Computed values

We ran r2SCAN on ordered Fe3Ge0.5Si0.5 [P4/mmm, no. 123] ((001) in-plane biaxial strain of -1%) and found that its mean density of states in a window of roughly ±0.2 eV centred on EF is 0.456 states/eV per atom, its spin polarization around the Fermi energy is 0.52 % and its largest local spin magnetic moment μ_spin is 2.641 μ_B.
When Pt2Co2SiGe3 [Pm, no. 6] is calculated with r²SCAN+rVV10 (remark: doubtful: it includes the strain energy of another functional's geometry), the E_form is -0.40 eV atom⁻¹.
We ran PBEsol on Ba2ZrHfO6 [P4/mmm, no. 123] (remark: doubtful) and found that its orientationally averaged effective hole mass (harmonic average) is 1.194 m0.
When a free-standing 2D crystal of BiSbS3 (lattice fixed to that of BiSbSe3) is calculated with HSE06, the calculated band gap Eg is 1.11 eV.
As measured, unstrained CsAu (Pm-3m) has a volume of 38.71 Å³/atom (diffraction). When CsCl-type CsAu [Pm-3m, no. 221] (-2.4% [001] uniaxial strain) is calculated with PBE+D4, the volume is 39.7 Å³ per atom.
We ran PBE on Ti2Cr2FeSb2 [I4/m, no. 87] and found that its lattice parameter a is 10.10 Å and its c-axis lattice parameter is 4.658 Å.
When MgCd3S2Se2 [Cm] (-3% biaxial strain in the (001) plane, other dimensions held) is calculated with HSE06@PBE, the calculated band gap Eg is 2.03 eV.
When PbGe2SeTe2 [P3m1, no. 156] is calculated with MACE-MPA-0 (machine-learned potential) (remark: without LO-TO splitting), the highest phonon wavenumber at q = 0 (without LO–TO splitting) is 178 cm^-1.
When ZrGeO4 [P-4m2, no. 115] is calculated with PBEsol0, the calculated minimum direct energy gap is 3.414 eV.
We ran PBEsol on Sc3CoC4 [Immm, no. 71] ((001)-plane biaxial strain: +4.5%, cell clamped out of plane) and found that its mean density of states in a window of roughly ±0.2 eV centred on EF is 0.451 states/eV per atom, its elastic strain energy is 58.25 meV/atom and its average in-plane stress (tensile positive) is 17.38 GPa.
When Al3As2PO12 [C2, no. 5] (+1.6% [001] uniaxial strain) is calculated with PBE, the elastic strain energy is 0.638 meV/atom and the tension-positive uniaxial stress is 1.109 GPa.
We ran r²SCAN+rVV10 on SnSeTe [P3m1, no. 156] (lattice fixed to that of PtSeTe) and found that its elastic Debye temperature θD is 152.5 K.
We ran LAK on Pb2SnTiO6 [R3m, no. 160] and found that its electron band mass is 1.10 m0.
Measurements on CdGa2O4 (Fd-3m) find a formation enthalpy of -324.1 kcal/mol (298 K). We ran PBEsol on spinel CdGa2O4 [Fd-3m] and found that its E_form is -1.74 eV atom⁻¹.
When a free-standing 2D crystal of FeI2 (+2% in-plane biaxial strain) is calculated with PBEsol (remark: not the ground state), the calculated band gap Eg is 0.00 eV.
In experiments on CoSb2O6 (P42/mnm), the ordered moment is 3.3 μB (powder, for Co, neutron diffraction). We ran r2SCAN on trirutile CoSb2O6 and found that its largest local spin magnetic moment μ_spin is 2.710 μ_B.
When Ba2FeNbO6 [Amm2] (spins alternating (100) planes) is calculated with PBEsol (remark: doubtful: it includes the strain energy of another functional's geometry), the energy difference E − E(FM start) is -2.06 meV per Fe atom.
We ran GLLB-SC on PbSi9 [I-4, no. 82] and found that its orientationally averaged effective hole mass (harmonic average) is 0.224 m0.
Experiment gives GeO2 (P42/mnm) at ambient pressure a volume of 9.22 Å³/atom (diffraction). We ran PBE on rutile GeO2 [P42/mnm] (at 16 GPa) and found that its volume is 9.1 Å³ per atom.
We ran PBE on MnVAs2Br2 [Pm, no. 6] (under 1 GPa) and found that its mean density of states in a window of roughly ±0.2 eV centred on EF is 0.434 states/eV per atom, its spin polarization around the Fermi energy is -0.80 % and its largest local spin magnetic moment μ_spin is 2.781 μ_B.
We ran rev-vdW-DF2 on HfPtS2Te2 [Pm, no. 6] ((001) in-plane biaxial strain of +1%) and found that its calculated band gap Eg is 0.00 eV.
When unstrained Mo3InSe3 (P63/m) is measured, the band gap is 0 eV (a metal, no gap). We ran PBE on Mo3InSe3 [P63/m, no. 176] ((0001) in-plane biaxial strain of -3%) and found that its calculated band gap Eg is 0.00 eV.
In experiments on MnSi (P213), the volume is 11.82 Å³/atom (diffraction). We ran SevenNet-l3i5 (machine-learned potential) on MnSi [P63/mmc, no. 194] (initialized in the NiAs-type phase) and found that its volume is 12.2 Å³ per atom.
In experiments on unstrained WS2 (P63/mmc), the band gap is 1.49 eV (scanning tunnelling spectroscopy). We ran HSE06@PBE on WS2 [P63/mmc, no. 194] ((0001)-plane biaxial strain: +3%, cell clamped out of plane) and found that its calculated band gap Eg is 1.22 eV.
When Fe3Cu5 [P4mm, no. 99] is calculated with MACE-MPA-0 (machine-learned potential), the frequency of the lowest Γ-point optical mode (negative values denote imaginary frequencies) is 109.3 cm^-1.
We ran r2SCAN on ordered Cd0.5Zn0.5S [F-43m, no. 216] and found that its density ρ is 4.481 g/cm^3, its average nearest-neighbor distance is 2.402 Å and its lattice parameter a is 11.28 Å.
We ran PBE+D3(BJ) on WMoSe6 [Pmma] (at 1 GPa) and found that its lattice parameter a is 9.186 Å, its lattice parameter b is 9.144 Å, its c-axis lattice parameter is 5.898 Å, its density ρ is 5.052 g/cm^3, its average nearest-neighbor distance is 2.338 Å and its shortest Mo–neighbor distance in the first coordination shell is 2.240 Å.
We ran PBEsol on TiMoC [P3m1, no. 156] and found that its volume is 12.3 Å³ per atom.
When GeSb2Se2Te2 [R3m, no. 160] ((0001) in-plane biaxial strain of -0.8%) is calculated with rev-vdW-DF2, the lattice parameter a is 4.128 Å, the c-axis lattice parameter is 40.25 Å, the density ρ is 6.117 g/cm^3, the average nearest-neighbor distance is 2.871 Å, the shortest Te–neighbor distance in the first coordination shell is 2.807 Å and the maximum first-shell bond length around tellurium is 3.180 Å.
When BaInP [I41md, no. 109] (under 1.5 GPa) is calculated with PBE0 (remark: doubtful: the step to a band edge, which was taken from another method's bands, may not hold here), the calculated band gap Eg is 0.79 eV.
We ran MACE-MPA-0 (machine-learned potential) on CdHgSbCl [P3m1, no. 156] (remark: without LO-TO splitting) and found that its highest phonon wavenumber at q = 0 (without LO–TO splitting) is 160 cm^-1.
We ran PBE on HgZnSeTe [R3m, no. 160] and found that its volume is 30.0 Å³ per atom.